Computed values

Q: What does SCAN give for In3Al2P2Sb3 in R3m (remark: doubtful: it includes the strain energy of another functional's geometry)?
A: The enthalpy of formation is -0.21 eV atom⁻¹.

Task: estimate the GGA-PBEsol result for TiCrRu6 in P4/mmm.
Answer: enthalpy of formation -0.05 eV atom⁻¹

Task: estimate the SevenNet-l3i5 (machine-learned potential) result for Ti3MoC2Si2 in Pmm2.
Answer: enthalpy of formation -0.41 eV atom⁻¹

Task: estimate the r2SCAN meta-GGA result for ZnZr2 in I4/mmm.
Answer: enthalpy of formation -0.20 eV atom⁻¹

Q: What does vdW-DF3-opt1 give for AuZnSr2Ba2 in P-4m2?
A: The enthalpy of formation is -0.27 eV atom⁻¹.

Q: What does r2SCAN meta-GGA give for ZnAuCaSr in Amm2?
A: The enthalpy of formation is -0.53 eV atom⁻¹.

Q: What does r2SCAN meta-GGA give for CaRb2Br2I2 in I4/mmm?
A: The enthalpy of formation is -2.11 eV atom⁻¹.

Task: estimate the HSE06 hybrid DFT result for La2SeSCl2 in Pmn2_1.
Answer: enthalpy of formation -2.46 eV atom⁻¹

Q: What does GGA-PBEsol give for VW3C2Si2 in P3m1?
A: The enthalpy of formation is -0.17 eV atom⁻¹.

Measurements on SrSi2 (I41/amd) find a formation enthalpy of -120.9 kJ/mol (298 K, Knudsen effusion mass spectrometry and weight loss).
Task: estimate the HSE06 hybrid DFT result for SrSi2 in P63/mmc (remark: doubtful: it includes the strain energy of another functional's geometry).
Answer: enthalpy of formation -0.33 eV atom⁻¹

Task: estimate the HSE06 hybrid DFT result for NbTiC in R3m.
Answer: enthalpy of formation -0.67 eV atom⁻¹

Measurements on Na2UO4 (β) find a formation enthalpy of -1884.6 kJ/mol (298.15 K, solution calorimetry).
Q: What does GGA-PBEsol give for Na2UO4 in I4/mmm?
A: The enthalpy of formation is -2.55 eV atom⁻¹.

Q: What does PET-MAD-S 1.6 (machine-learned potential) give for Ta2GaTiC4 in P2/m?
A: The enthalpy of formation is -0.37 eV atom⁻¹.

Task: estimate the r2SCAN+rVV10 result for Sn2Cu in Fm-3m.
Answer: enthalpy of formation 0.06 eV atom⁻¹

Task: estimate the GGA-PBEsol result for CdAuCuGeTe4 in I-4.
Answer: enthalpy of formation -0.10 eV atom⁻¹

Task: estimate the MS2 result for ZnPt2Rh in I-4m2.
Answer: enthalpy of formation -0.24 eV atom⁻¹